First-principles data

Compound	Symmetry	System	Theory	Remark	Result	experimental value
Nb2CrHfC4	C2/m, no. 12	collinear AFM, moments changing sign from one (001) plane to the next	GGA-PBEsol	-	atomic volume 11 Å³ per atom	-
C20H8Cl4N2	P21/c, no. 14	under 4 GPa	HSE06+D3(BJ)	-	calculated direct gap E_g,dir 0.765 eV	-
WSi2	Pnma, no. 62	+1.6% (001) biaxial strain	HSE	-	atomic volume 14 Å³ per atom	unstrained WSi2 (I4/mmm): volume 13.48 Å³/atom (diffraction)
InCsTe	Cmcm, no. 63	-	optB88-vdW	doubtful: it includes the strain energy of another functional's geometry	heat of formation -0.7 eV per atom	-
Cs3NbO4	Imm2	-	PET-OMAD-S (machine-learned potential)	-	atomic volume 26 Å³ per atom	-
GeSe	P63/mmc, no. 194	+1.2% (10-10) biaxial strain	HISS	-	calculated E_gap 0.0 eV	unstrained GeSe (Pnma): band gap 1.08 eV (powder, optical reflectance)
Ta2AlYO8	P2, no. 3	-	SevenNet-0 (machine-learned potential)	-	atomic volume 12 Å³ per atom	-
MgHgPb2P4	I-4	-	PBEsol+D3	without LO-TO splitting	highest phonon wavenumber at q = 0 (without LO–TO splitting) 386 cm-1	-
Mg3BN3	P4/mmm, no. 123	+2% (001) biaxial strain	r²SCAN	-	median optical transition energy 7.536 eV; total energy per atom referenced to zero strain 7.092 meV atom⁻¹; mean in-plane stress σ_∥ (positive = tensile) 5.352 GPa	-
CdSiAs2	Cm, no. 8	-	HSE	-	calculated E_gap 0.0 eV	CdSiAs2 (chalcopyrite, I-42d): band gap 1.55 eV (at Γ)
SnKS2	R-3m, no. 166	-	DFT-LDA	-	elastic Debye temperature θ_D 255.2 K	-
La2NSeF	C2/m	-	PET-MAD-S 1.6 (machine-learned potential)	without LO-TO splitting	highest phonon wavenumber at q = 0 (without LO–TO splitting) 499 cm-1	-
Zn2Cd4S3Te3	Cm, no. 8	-1% (001) biaxial strain	Stillinger-Weber (force field)	-	atomic volume 27 Å³ per atom	-
TaP	I41md	+0.8% uniaxial strain along [110]	GGA-PBEsol	-	calculated E_gap 0.0 eV	unstrained TaP (I41md): band gap 0 eV (metallic, no gap)
ordered MnP0.25As0.75	Pm, no. 6	+3.6% [001] uniaxial strain	HSE	-	electronic DOS in a window of about ±0.2 eV centered on the Fermi energy 0.389 states/eV per atom; spin polarisation of the electronic states near the Fermi level -16.07 %; maximum spin magnetic moment on a single atom 3.297 μB	-
Cd2Li2TlRbTe4	C222, no. 21	-	GGA-PBEsol	-	electron effective mass m* 0.35 m_e	-